Calculated properties

* orthorhombic NiSi(100) slab (Pmmn, orthorhombic), 4.4 Å thick film: r2SCAN+rVV10 surface energy 1.86 J/m2
* NaCl-type SnSe(110) slab, 8.4 Å thick film: DFT-HSE06 calculated smallest direct gap 1.344 eV; vs observed: bulk SnSe (orthorhombic layered Pmcn, Pnma): smallest direct gap = 1.05 eV (300 K, polarised white-light reflection/transmission)
* monoclinic In$_{4}$AlP$_{4}$As (Cm, monoclinic): DFT-r2SCAN hole mass (harmonic mean over directions) 0.205 m_e
* trigonal InGaAlAs$_{3}$(11$\bar{2}$0) slab (P3m1, trigonal), 8.3 Å thick film: DFT (LDA) electron affinity 4.07 eV
* orthorhombic TiTaAl$_{6}$ (Cmmm, orthorhombic), N$_{i}^{×}$ center, 32 atoms per supercell, pure elements as reference: DFT (LDA) formation energy -0.67 eV
* PdSeS (P21/c), (001) surface, 8.7 Å film: DFT-PBEsol work function 4.82 eV
* orthorhombic MgPb(001) slab (Pmma, orthorhombic), 10.7 Å thick film: DFT-PBEsol work function 3.80 eV
* CrFe$_{2}$, thin (10$\bar{1}$0)-oriented layer, ≈10-Å-thick layer, film plane {211} in the underlying cubic frame, outermost Fe exchanged for Mn: DFT-PBE (remark: doubtful) work function 3.79 eV
* HfZrO4 (Pmn21), Ti substituting for Zr, 1 in 4: PET-OMat-S+D3(BJ) (machine-learned potential) substitution energy 1.46 eV
* WMo2, (110) film, about 9 Å thick, with Ta for the outermost Mo: DFT (LDA) work function 4.97 eV
* trigonal WMo$_{2}$CrN$_{4}$(11$\bar{2}$0) slab (P$\bar{3}$m1, trigonal), 5.6 Å thick film: DFT (LDA) (remark: doubtful) work function 4.58 eV
* Ta3NbO10 (Pm): DFT (LDA) calculated widest gap near the Fermi level 1.677 eV, calculated gap between filled and empty levels 1.677 eV
* orthorhombic PtNiSi$_{2}$ (Pmc2$_{1}$, orthorhombic): PET-MAD-S 1.6 (machine-learned potential) volume 13.4 Å³/atom
* monoclinic BaSi$_{6}$N$_{8}$O (Cm, monoclinic), vanadium at the Si position (next to 3 N and 1 O), 1/12 substitution: DFT-PBEsol (remark: doubtful: it relaxed to a cell whose proportions differ from the given one's by over 8%) substitution energy 2.33 eV
* In2Ga3AlSb6 (P3m1), neutral In vacancy (site 2 of 2), 36-atom cell, from the pure elements: DFT-PBE formation energy 1.75 eV
* monoclinic Al$_{6}$As$_{3}$PSb$_{2}$ (C2, monoclinic): PBE0 calculated band gap 2.36 eV
* body-centered cubic Rb: DFT-PBEsol density of states within about 0.4 eV of the Fermi level 0.873 states/eV per atom
* BiSb3SeTe5 (Cm), neutral Se-on-Sb antisite (site 2 of 3), 30-atom cell: PBE+D3(BJ) mean outward shift of the defect site's first shell of neighbours 0.002 Å, largest shift of a host atom 0.089 Å
* CaCuPt4 (Cmmm): DFT-r2SCAN mean distance from Pt to its 6 nearest neighbours 2.655 Å
* Mn2P2As3BrCl2 (Cm): rev-vdW-DF2 mean distance from Cl to its 2 nearest neighbours 2.444 Å, mean distance from Br to its 2 nearest neighbours 2.593 Å
* monoclinic Ga$_{3}$Te$_{2}$Se (Cm, monoclinic), 2D form, layer number N = 1: r2SCAN+D3(BJ) (remark: doubtful) ionization energy 5.27 eV
* trigonal YGe$_{2}$SbTe$_{5}$ (P3m1, trigonal), Te$_{Sb}^{×}$ center, 36 atoms/cell: rev-vdW-DF2 mean outward shift of the defect site's first shell of neighbours 0.098 Å, largest shift of a host atom 0.222 Å
* monoclinic In$_{2}$AlN$_{2}$P (Cm, monoclinic): WC (remark: doubtful: it includes the strain energy of another functional's geometry) formation energy -0.25 eV/atom
* monoclinic In$_{3}$GaN$_{4}$(010) slab (Cm, monoclinic), 6.9 Å thick film: DFT-PBEsol mean distance to the nearest neighbour 2.001 Å, distance between the film's outermost nuclei 5.657 Å, shortest distance between two atoms 1.851 Å